At the rVV10 level, tetragonal CHN (remark: doubtful: two programs disagree under rVV10) shows a volume of 12.4 Å³ per atom.
According to GGA-PBEsol, Cr₃Au₅ (space group Cmmm, no. 65) (at 4 gigapascals) (remark: not the ground state) has a volume of 15.9 Å³ per atom.
At the GGA-PBEsol level, MgCu₂TiTe₄ (space group Pmm2, no. 25) shows a volume of 28.1 Å³ per atom.
Measurements on BNH5Cl (Cmc21) find a volume of 10.29 Å³/atom (150 K, diffraction). According to r²SCAN+D3(BJ), BNH₅Cl (space group Cmc2₁, no. 36) has a volume of 9.6 Å³ per atom.